vdW-DF-C09 predicts that In2Al2B3N7 (space group Imm2) has a m_e* of 0.31 m₀.
PET-MAD-S 1.6 (machine-learned potential) gives ordered Hf0.5Ti0.5O2 (space group P-42_1m) (-0.8% isotropic strain within the (001) plane) a volume per atom of 11.3 Å³/atom.
PET-OMat-S (machine-learned potential) gives ordered InP0.4As0.6 (space group I-4m2) a frequency of the lowest Γ-point optical mode (negative values denote imaginary frequencies) of 44.72 1/cm.
MACE-MPA-0 (machine-learned potential) gives YRh2GaPb (space group P4/nmm) a volume per atom of 20.5 Å³/atom.
PBEsol+SOC predicts that Rh2CuGe (space group Fm-3m) has a compression modulus of 232 GPa.
r2SCAN meta-GGA predicts that La5Ga4 (space group C2/m) has a volume per atom of 28.6 Å³/atom.
MACE-MPA-0 (machine-learned potential) gives hcp Cu (+3% isotropic strain within the (0001) plane) a volume per atom of 12.5 Å³/atom. When unstrained Cu (Fm-3m) is measured, the volume is 11.79 Å³/atom (293 K, diffraction).
r2SCAN meta-GGA predicts that Ti (space group R-3m) (ε_[1-100] = +1.6%, uniaxial) has a unit-cell parameter c of 21.00 Å, a calculated density of 4.552 g/cm3, an avg. NN distance r_NN of 2.860 Å, a d_min(Ti–first shell) of 2.860 Å, a longest Ti–neighbour distance in the first coordination sphere of 2.957 Å and a mean lateral strain ε_lat of -0.519 %. When unstrained Ti (P63/mmc) is measured, the density is 4.5 g/cm³ (298 K).
SevenNet-l3i5 (machine-learned potential) predicts that Nb5Mo4Co (space group P4/mmm) has a frequency of the lowest Γ-point optical mode (negative values denote imaginary frequencies) of 40.70 1/cm.
mBEEF gives Y2CoNi4Sn3 (space group P-4m2) (remark: doubtful) a total magnetic moment per atom of 0.29 μ_B/atom.
r2SCAN-L gives ordered Mo0.5W0.5SiC2 (space group P3m1) a formation enthalpy of 0.14 eV atom⁻¹.
WC predicts that Sr2Cu6Sn (space group C2/m) has a DOS within ~0.2 eV of E_F of 0.409 states/eV per atom.
r2SCAN meta-GGA predicts that BaP2HfO6 (space group R-3) has a compression modulus of 67 GPa.
DFT (PBEsol) gives Sc5As4Te (space group Immm) a volume per atom of 20.8 Å³/atom.
HSE06 hybrid DFT predicts that Mg4CdHgS6 (space group P1) has a computed smallest direct gap of 3.163 eV.
PET-OMAD-S+D3(BJ) (machine-learned potential) predicts that Na2InAlSe4 (space group I-4) (remark: doubtful: it relaxed to a cell whose proportions differ from the given one's by over 8%) has a volume per atom of 25.7 Å³/atom.